Task: estimate the hybrid DFT (HSE06) result for trigonal YScInN3 (No. 156).
Answer: theoretical widest gap near the Fermi level 2.236 eV and theoretical gap between filled and empty levels 2.236 eV

Task: estimate the DFT (r2SCAN) result for a neutral P vacancy in zinc-blende InP (F-43m) (32-atom cell).
Answer: theoretical widest gap near the Fermi level 1.041 eV and theoretical gap between filled and empty levels 0.000 eV
In experiments on undoped InP (sphalerite, F-43m), the band gap is 1.35 eV (at Γ).

Task: estimate the DFT-PBEsol result for a slab model of the (100) surface of vanadium(IV) oxide (VO2) (about 9 Å thick).
Answer: work function 5.79 eV

Task: estimate the DFT (r2SCAN) result for a zinc atom occupying an aluminum lattice site (ZnAl) in β-lithium aluminide (No. 227) (3.12% Zn) (remark: doubtful).
Answer: density of states within about 0.4 eV of the Fermi level 0.093 states/eV per atom

Q: What does DFT-PBEsol give for the (1 0 0) surface plane of monoclinic hafnium zirconate (HfZrO4) (No. 4) (10.1 Å film)?
A: The mean distance to the nearest neighbour is 2.035 Å, the distance between the film's outermost nuclei is 9.262 Å and the shortest distance between two atoms is 1.939 Å.

Task: estimate the DFT-PBE result for rhombohedral K2Ba3Sr3 (No. 160).
Answer: density of states within about 0.4 eV of the Fermi level 1.443 states/eV per atom

Q: What does DFT (r2SCAN) give for Co3RuSi8 (Pm-3m) (remark: doubtful: it includes the strain energy of another functional's geometry)?
A: The energy of mixing from CoSi2 and RuSi2 in the Fm-3m structure is 6.333 meV/atom.

Task: estimate the HSE06@PBE result for a 2D form of rhombohedral cadmium dichloride (CdCl2) (No. 166) (1 layer).
Answer: electron affinity 3.61 eV

Q: What does PBEsol+U give for the (1 1 1) surface plane of cuprite (red copper oxide) (9.8 Å film)?
A: The ionization energy is 5.13 eV.
In the lab, the (111) surface of Cu2O (Pn-3m) shows an ionisation energy of 5.78 eV ((111) face, 90 K, 6 eV laser photoemission).

Q: What does DFT-PBEsol give for a slab model of the (111) surface of elemental rhodium (Rh) (about 11 Å thick, with Pd for the outermost Rh)?
A: The work function is 5.15 eV.

Task: estimate the GFN1-xTB (tight binding) result for a neutral Si-on-Nb antisite in NbSi3C4 (P3m1) (32-atom cell).
Answer: density of states within about 0.4 eV of the Fermi level 0.317 states/eV per atom

Q: What does DFT-PBEsol give for a neutral cobalt vacancy (VCo) in cubic cobalt metal (Co) (No. 225) (27-atom cell, from the pure elements)?
A: The formation energy is 2.06 eV.
As measured, Co (fcc, Fm-3m) has a vacancy formation energy of 1.25 eV (polycrystal, 833 to 1333 K, inferred from quenched-in internal friction, attribution to single vacancies uncertain, quenching).

Q: What does DFT (r2SCAN) give for the (0 1 0) monoclinic Sc3AlN4 surface (No. 12) (6.2 Å film)?
A: The surface energy is 2.63 J/m².

Q: What does DFT-PBEsol give for a neutral Sc vacancy (site 2 of 2) in Sc3InN4 (P4/mmm) (32-atom cell) (remark: doubtful)?
A: The net spin moment of the cell is 0.059 μB and the largest spin moment on one atom is 0.008 μB.

Q: What does DFT-PBEsol give for a neutral V vacancy in Li3VO4 (Pmn21) (32-atom cell, from the pure elements)?
A: The formation energy is 12.77 eV.

Task: estimate the r2SCAN+D3(BJ) result for N substituting for O in AlOCl (Pmmn) (1 in 8).
Answer: lattice constant a 3.164 Å, lattice constant b 3.650 Å, lattice constant c 7.669 Å, mean distance from the doped site to its 4 nearest neighbours 1.956 Å and change in volume per atom 0.943 %